Calculated properties

## RuPt2 (space group Immm)
hybrid DFT (HSE06) results
remark: without LO-TO splitting
ω_max(Γ): 170 1/cm

## LiCu2Sb2 (lithium copper antimonide) (space group I4/mmm, no. 139)
PET-OMat-S (machine-learned potential) results
remark: without LO-TO splitting
ω_max(Γ): 185 1/cm

## Ca2Li2SeTeF2 (space group P4mm)
DFT (r2SCAN) results
remark: without LO-TO splitting
ω_max(Γ): 434 1/cm

## AlZn3GaSe6 (aluminum zinc gallium selenide) (space group R3m, no. 160)
rVV10 results
remark: without LO-TO splitting
ω_max(Γ): 324 1/cm

## Mg2Hg3Se3Te2 (space group R3m, no. 160)
N12 results
remark: without LO-TO splitting
ω_max(Γ): 311 1/cm

## Ta5Zn intermetallic (space group P-62m, no. 189)
DFT (r2SCAN) results
remark: without LO-TO splitting
ω_max(Γ): 184 1/cm

## CaSn2Sb (calcium tin antimonide) (space group P4/mmm, no. 123)
DFT (r2SCAN) results
remark: without LO-TO splitting
ω_max(Γ): 176 1/cm

## CaTiPt2Al intermetallic (space group I-4m2, no. 119)
DFT (PBEsol) results
remark: without LO-TO splitting
ω_max(Γ): 333 1/cm

## Rh5Zn (space group P4/mmm), +0.8% biaxial strain in the (001) plane
SevenNet-0 (machine-learned potential) results
remark: without LO-TO splitting
ω_max(Γ): 197 1/cm

## Fe3Rh (space group Pm-3m)
hybrid DFT (HSE06) results
remark: not the ground state; without LO-TO splitting
ω_max(Γ): 285 1/cm

## InGa5As3Sb3 (space group P3m1, no. 156), +2.4% equibiaxial strain in (0001)
PET-MAD-S 1.6 (machine-learned potential) results
remark: without LO-TO splitting
ω_max(Γ): 256 1/cm

## Au2ZnSiO4 (space group I-4, no. 82), lattice fixed to that of Ag2ZnSiO4
DFT (r2SCAN) results
remark: without LO-TO splitting
ω_max(Γ): 893 1/cm

## lithium oxide (Li2O) (space group P42/mnm, no. 136), -1.2% equibiaxial strain in (110)
DFT (PBEsol) results
remark: without LO-TO splitting
ω_max(Γ): 720 1/cm
experimental value: unstrained Li2O (antifluorite, Fm-3m): highest zone-centre phonon = 520 cm⁻¹ (powder, Raman spectroscopy)

## thorianite (thorium dioxide)
DFT (PBEsol) results
remark: without LO-TO splitting
ω_max(Γ): 451 1/cm
experimental value: highest zone-centre phonon = 465.7 cm⁻¹ (Raman)

## YPd intermetallic (space group Cmcm, no. 63)
hybrid DFT (HSE06) results
remark: without LO-TO splitting
ω_max(Γ): 167 1/cm

## ordered HgSe0.75S0.25 (space group Amm2, no. 38), at 1 GPa
Stillinger-Weber (force field) results
remark: without LO-TO splitting
ω_max(Γ): 349 1/cm